{"compound": "cobalt tantalum silicide (Co₂TaSi₂)", "space_group": "Fmmm", "method": "DFT-r2SCAN", "density of states within about 0.4 eV of the Fermi level [states/eV per atom]": 0.468, "highest zone-centre vibration of the computed cell [cm⁻¹]": 578.7}
{"compound": "Ti3Fe2In", "space_group": "P4/mmm", "method": "DFT-HSE06", "density of states within about 0.4 eV of the Fermi level [states/eV per atom]": 0.410}
{"compound": "Pt₃Se₄Te₂", "space_group": "P-3m1", "method": "rVV10", "elastic constant C33 [GPa]": 40.45, "elastic constant C44 [GPa]": 22.78, "Poisson's ratio (Hill average)": 0.278}
{"compound": "lanthanum gold silicide (LaAu₂Si₂)", "space_group": "I4/mmm", "method": "r2SCAN+SOC", "volume [Å³ per atom]": 19, "experiment": "volume 19.15 Å³/atom (diffraction)"}
{"compound": "GdSc4", "space_group": "I4/mmm", "method": "DFT-PBEsol", "remark": "not the ground state", "net magnetic moment [μB per atom]": 1.4}
{"compound": "L12 Cu3Al", "space_group": "Pm-3m", "method": "MS2", "volume [Å³ per atom]": 12}
{"compound": "B19 IrW", "system": "-1.5% biaxial strain in the (100) plane", "method": "DFT-r2SCAN", "volume [Å³ per atom]": 15, "experiment": "unstrained IrW (Pmma): volume 14.78 Å³/atom (diffraction)"}
{"compound": "L12 Ni₃V", "method": "DFT-PBEsol", "volume [Å³ per atom]": 11, "experiment": "Ni3V (I4/mmm): volume 11.14 Å³/atom (diffraction)"}
{"compound": "Ti-Pd-In compound TiPd₆In", "space_group": "P4/mmm", "method": "PET-OMat-S (machine-learned potential)", "lowest optical phonon at the zone centre (negative if imaginary) [cm⁻¹]": 89.68}
{"compound": "ZrPt2Cu", "space_group": "I4/mmm", "system": "on the lattice of TiPt2Cu", "method": "DFT-r2SCAN", "resistivity from phonons at 300 K (in the basal plane) [μΩ cm]": 11.43, "resistivity from phonons at 300 K (along c) [μΩ cm]": 4.315, "electron-phonon coupling constant λ": 0.159, "electrons' mean free path at 300 K [nm]": 18.00}
{"compound": "MnO₇P₂Zn", "space_group": "C2", "method": "DFT-PBEsol", "density [g/cm³]": 4.031, "mean distance to the nearest neighbour [Å]": 1.634, "lattice constant a [Å]": 6.566, "lattice constant b [Å]": 8.392, "lattice constant c [Å]": 4.521, "β of the conventional cell [°]": 103.3}
{"compound": "potassium rubidium iridium hydride (K₂RbIrH₆)", "space_group": "Fm-3m", "method": "DFT-r2SCAN", "highest zone-centre vibration of the computed cell [cm⁻¹]": 2145}
{"compound": "Ti-Pd-In compound TiPd₂In", "space_group": "P4/mmm", "method": "vdW-DF-cx", "formation energy [eV per atom]": -0.6}
{"compound": "CHfNTi", "space_group": "R3m", "method": "DFT-PBEsol", "resistivity from phonons at 300 K (in the basal plane) [μΩ cm]": 13.66, "resistivity from phonons at 300 K (along c) [μΩ cm]": 12.44, "electron-phonon coupling constant λ": 0.455, "electrons' mean free path at 300 K [nm]": 7.555}
{"compound": "Pd-Ag compound PdAg₈", "space_group": "I4/mmm", "method": "r2SCAN-L", "volume [Å³ per atom]": 17}
{"compound": "rock-salt ZrN", "space_group": "Fm-3m", "system": "+1.5% biaxial strain in the (111) plane", "method": "DFT (LDA)", "resistivity times mean free path, ρλ (in the basal plane) [10⁻¹⁶ Ω m²]": 6.667, "resistivity times mean free path, ρλ (along c) [10⁻¹⁶ Ω m²]": 6.658, "energy relative to the unstrained cell [meV/atom]": 6.653, "mean in-plane stress, positive in tension [GPa]": 6.428}
{"compound": "C38-type AlGeMn", "system": "+2% uniaxial strain along [001], other dimensions held", "method": "r2SCAN-L", "net magnetic moment [μB per atom]": 0.7, "experiment": "unstrained AlGeMn (Cu2Sb type, P4/nmm): saturation moment per atom 0.567 μB (spontaneous moment)"}
{"compound": "AlB₂N₃", "space_group": "I-4m2", "system": "+1.5% biaxial strain in the (110) plane", "method": "LAK", "energy relative to the unstrained cell [meV/atom]": 5.729, "mean in-plane stress, positive in tension [GPa]": 8.868}
{"compound": "potassium lead hafnium telluride (K₂PbHfTe₄)", "space_group": "P2/m", "method": "DFT-PBEsol", "elastic Debye temperature [K]": 175.4}
{"compound": "Sc3Se2P2", "space_group": "C2/m", "method": "DFT-r2SCAN", "density [g/cm³]": 3.802, "mean distance to the nearest neighbour [Å]": 2.659, "lattice constant a [Å]": 12.53, "lattice constant b [Å]": 3.765, "lattice constant c [Å]": 6.662, "β of the conventional cell [°]": 99.65}
{"compound": "Al₂B₂N₅Y", "space_group": "Imm2", "method": "PET-OMat-S (machine-learned potential)", "formation energy [eV per atom]": -0.9}
{"compound": "Zr-Cu-Zn compound Zr₄CuZn", "space_group": "P4/mmm", "system": "on the lattice of Ti4CuZn", "method": "DFT-r2SCAN", "lowest optical phonon at the zone centre (negative if imaginary) [cm⁻¹]": 87.02}
{"compound": "ordered GaTe₀.₅S₀.₅", "space_group": "R3m", "system": "at 1 GPa", "method": "r2SCAN+D3(BJ)", "change in volume [%]": -3.167}
{"compound": "bismuth indium selenide (BiInSe₃)", "space_group": "P2₁/m", "method": "DFT (LDA)", "mean electron effective mass [electron masses]": 0.10}
{"compound": "O₆SSrZr", "space_group": "P312", "system": "+3.6% shear strain between [11-20] and [0001]", "method": "PET-OMat-S (machine-learned potential)", "energy relative to the unstrained cell [meV/atom]": 1.948, "shear stress [GPa]": 1.243}
{"compound": "titanium tantalum antimonide (Ti₂TaSb)", "space_group": "P4/mmm", "method": "DFT-PBEsol", "remark": "without LO-TO splitting", "highest zone-center phonon frequency [cm⁻¹]": 256}
{"compound": "NbPSi", "space_group": "P4/nmm", "method": "vdW-DF-C09", "remark": "without LO-TO splitting", "highest zone-center phonon frequency [cm⁻¹]": 471}
{"compound": "B₂CaO₃S₃Zr", "space_group": "P1", "method": "DFT-r2SCAN", "remark": "doubtful", "hole mass (harmonic mean over directions) [m_e]": 1.259}
{"compound": "titanium iridium cobalt germanide (TiIrCoGe)", "space_group": "I-4m2", "system": "+2% uniaxial strain along [001]", "method": "PET-OMat-S (machine-learned potential)", "lowest optical phonon at the zone centre (negative if imaginary) [cm⁻¹]": 127.7}
{"compound": "Ca-Ru-Al compound CaRuAl₂", "space_group": "P4/mmm", "method": "SCAN", "density of states within about 0.2 eV of the Fermi level [states/eV per atom]": 0.331, "mean Fermi velocity [10⁵ m/s]": 4.883}
{"compound": "AlAsIn₄N₂Sb₂", "space_group": "Cm", "method": "DFT-r2SCAN", "formation energy [eV per atom]": -0.1}
{"compound": "V-Cr-W compound V₃Cr₇W₂", "space_group": "Immm", "method": "DFT-r2SCAN", "volume [Å³ per atom]": 13}